Within r²SCAN+rVV10, NiU$_{2}$Sb$_{4}$ [P$\bar{4}$m2] is found to have a V/N of 24.6 Å³ per atom.

ZnRhRuTi [P4mm] was studied in r2SCAN, where its V/N equals 13.9 Å³ per atom.

Within r²SCAN+rVV10, YBiSe3 [P21/m] is found to have a V/N of 29.9 Å³ per atom.

LaSc2Cu [P4/mmm] was studied in r2SCAN, where its V/N equals 23.7 Å³ per atom.

Within r²SCAN+rVV10, C$_{13}$H$_{15}$NO$_{5}$S [P$\bar{1}$] is found to have a V/N of 9.2 Å³ per atom.

AlCu$_{4}$La [Cmmm] was studied in r2SCAN, where its V/N equals 16.2 Å³ per atom.

MnSmCsBr$_{6}$ [P312] was studied in r²SCAN+U+rVV10, where its V/N equals 39.2 Å³ per atom.

UAu2Sn [I4/mmm] was studied in r2SCAN, where its V/N equals 22.2 Å³ per atom. As measured, UAu2Sn (Fm-3m) has a volume of 21.10 Å³/atom (diffraction).

PtCuTe$_{4}$ [P2/m] was studied in r²SCAN+rVV10, where its V/N equals 24.3 Å³ per atom.

Within r2SCAN, PtNb$_{2}$Ta$_{5}$ [C2/m] is found to have a V/N of 17.5 Å³ per atom.

SnBa$_{5}$S$_{6}$ [C2/m] was studied in r²SCAN+rVV10, where its V/N equals 31.3 Å³ per atom.

AgLiBr$_{4}$ [C2/c] was studied in r²SCAN+rVV10, where its V/N equals 26.4 Å³ per atom.

Within r²SCAN+rVV10, C13H11CuNO4 [Cc] is found to have a V/N of 9.2 Å³ per atom.

Within r2SCAN, Al$_{2}$NiSi [Pnma] is found to have a V/N of 13.9 Å³ per atom.

Within r2SCAN, Pt$_{6}$PdCr$_{2}$ [C2/m] is found to have a V/N of 14.8 Å³ per atom.

Within r2SCAN, LaB12H12 [P31c] is found to have a V/N of 9.8 Å³ per atom.

Within r2SCAN, Ga$_{2}$Ni$_{13}$ [P$\bar{1}$] is found to have a V/N of 10.8 Å³ per atom.

La2Br5Cl [Pm] was studied in r²SCAN+rVV10, where its V/N equals 30.1 Å³ per atom.

Within r2SCAN, Al$_{8}$Rh$_{4}$Hf$_{3}$ [Fm$\bar{3}$m] is found to have a V/N of 15.6 Å³ per atom.

Mn$_{5}$NiBr$_{12}$ [C2/m] was studied in r²SCAN+U+rVV10, where its V/N equals 26.4 Å³ per atom.

Within r²SCAN+U, V$_{6}$AgO$_{15}$ [Cm] is found to have a V/N of 11.8 Å³ per atom.

Within r2SCAN, RhGdO$_{3}$ [Pnma] is found to have a V/N of 11.7 Å³ per atom.

Within r2SCAN, Zr3Ti [Cmcm] is found to have a V/N of 22.0 Å³ per atom.

Within r2SCAN, Rh$_{9}$CrWV [R3m] is found to have a V/N of 13.7 Å³ per atom.

NiCd$_{2}$Tl$_{3}$F$_{9}$ [P$\bar{3}$m1] was studied in r²SCAN+U, where its V/N equals 15.8 Å³ per atom.

Within r2SCAN, Co$_{16}$Zr$_{6}$Si$_{7}$ G phase is found to have a V/N of 12.7 Å³ per atom.

Within r2SCAN, Cu$_{4}$MgLa [F$\bar{4}$3m] is found to have a V/N of 16.5 Å³ per atom.

Within r²SCAN+rVV10, Rb$_{8}$HBr$_{3}$Cl$_{4}$ [R$\bar{3}$m] is found to have a V/N of 36.4 Å³ per atom.

Within r2SCAN, AlGa$_{2}$Hf [I4/mmm] is found to have a V/N of 16.7 Å³ per atom.

Within r2SCAN, GaAu$_{2}$AgCa [I$\bar{4}$m2] is found to have a V/N of 20.9 Å³ per atom.

Within r²SCAN+rVV10, Pb2EuS3 [P-3m1] is found to have a V/N of 26.1 Å³ per atom.

Pa$_{2}$O$_{4}$F [R$\bar{3}$m] was studied in r2SCAN, where its V/N equals 14.1 Å³ per atom.